| compound | symmetry | system | method | cell volume per atom [A^3/atom] | measured |
|---|---|---|---|---|---|
| hexagonal AuAl | P-6m2 | - | GGA-PBEsol | 18.3 | - |
| monoclinic ScAlO3 (scandium aluminate) | P21/m | +3% biaxial strain in the (100) plane | rigid-ion Morse (force field) | 11.9 | unstrained ScAlO3 (Pnma): volume 9.30 Å³/atom (diffraction) |
| MnP-type WP | Pnma | +1.5% biaxial strain in the (001) plane | r²SCAN | 14.8 | unstrained WP (Pnma): volume 14.39 Å³/atom (diffraction) |
| tetragonal GaNbO4 (gallium niobate) | I-4 | - | HSE | 24.8 | GaNbO4 (C2): volume 12.59 Å³/atom (diffraction) |